Computed values

compound	method	volume [Å³ per atom]	measured
L12 ScGa3	optB86b-vdW	17.0	volume 17.17 Å³/atom (diffraction)